Young's modulus: calculated and measured

CaB6 (Pm-3m)
- measured: 451 GPa (298 K)
- measured: 451.11 GPa (293 K)
- measured: 452 GPa (CaB6 type)
- calculated, PBE: 214 GPa
- calculated, HSE06: 229.7 GPa
- calculated, LDA: 221 GPa

NaAl11O17 (P63/mmc)
- measured: 210 GPa (β-Al2O3)
- calculated, PBE0: 196 GPa
- calculated, HSE06: 196 GPa
- calculated, rVV10: 172 GPa

C40 CrSi2
- measured: 347 GPa
- measured: 354.6 GPa
- calculated, PBE: 371.9 GPa
- calculated, r2SCAN: 418.2 GPa
- calculated, r2SCAN+rVV10: 423.2 GPa

CaFe2O4-type SrY2O4
- measured: 162 GPa (orthorhombic)
- calculated, r2SCAN: 173 GPa
- calculated, r2SCAN+rVV10: 176 GPa

Fe3Si (Fm-3m)
- measured: 203.07 GPa
- measured: 228 GPa (experimental value quoted from Rausch and Kayser)
- measured: 200 GPa (polycrystal, 293 K, flexural resonance)
- calculated, r2SCAN: 137 GPa
- calculated, PBE: 249.2 GPa
- calculated, PBEsol: 287.6 GPa

rock-salt AgCl (Fm-3m)
- measured: 20 GPa
- measured: 19.99 GPa (single crystal)
- measured: 19.98 GPa (face centered cubic)
- calculated, PBEsol: 22.32 GPa
- calculated, PBE: 19.6 GPa
- calculated, HSE06: 23.1 GPa

LaB6 (Pm-3m)
- measured: 479 GPa (CaB6 type)
- measured: 478.56 GPa (293 K)
- calculated, PBEsol: 322.5 GPa
- calculated, HSE06: 326 GPa
- calculated, vdW-DF3-opt2: 320 GPa

2H-MoS2 (P63/mmc)
- measured: 330 GPa (suspended thin sheets, average)
- measured: 200 GPa (bulk, approximate)
- calculated, r2SCAN+rVV10: 96.5 GPa
- calculated, r2SCAN+D4: 92 GPa
- calculated, HSE06+D3: 135 GPa

LaCoO3 (R-3c)
- measured: 83 GPa (ceramic)
- calculated, HSE06: 265 GPa

calcite CaCO3 (R-3c)
- measured: 88.3 GPa (polycrystal, compacted powder, extrapolated to zero porosity, four-point beam bending)
- measured: 85 GPa (calcite)
- measured: 84 GPa (calcite, polycrystal, quasi-isotropic average)
- calculated, LDA: 91.3 GPa
- calculated, PBE0: 89.5 GPa
- calculated, PBEsol: 86.24 GPa

TiCo (Pm-3m)
- measured: 143 GPa
- calculated, r2SCAN: 222.7 GPa
- calculated, PBEsol: 143.6 GPa
- calculated, PBE: 176.8 GPa

ZrTe5 (Cmcm)
- measured: 110 GPa (orthorhombic, single crystal, 298 K, approximate value, flexural mode, vibrating reed)
- calculated, r2SCAN: 24 GPa
- calculated, r2SCAN+rVV10: 31 GPa
- calculated, r2SCAN+D4: 29 GPa

NiO (R-3m)
- measured: 231.9 GPa (single crystal, 298 K, Voigt-Reuss-Hill average of measured pseudocubic elastic constants)
- calculated, CHGNet 0.3.0 (machine-learned potential): 111.3 GPa
- calculated, PBEsol+U: 298.2 GPa
- calculated, PBE: 201.6 GPa

FeB (Pnma)
- measured: 600 GPa (orthorhombic)
- measured: 588.4 GPa (orthorhombic)
- measured: 343 GPa (298 K)
- calculated, PBEsol: 377 GPa

face-centered tetragonal In
- measured: 10.7 GPa (298 K)
- measured: 10.49 GPa (293 K, annealed)
- measured: 10.8 GPa (in tension)
- calculated, r2SCAN: 16.4 GPa
- calculated, LDA: 21.8 GPa
- calculated, PBEsol: 13.18 GPa

Gd2Zr2O7 (Fd-3m)
- measured: 236 GPa (ultrasonic pulse-echo)
- measured: 205 GPa (powder)
- calculated, r2SCAN: 242 GPa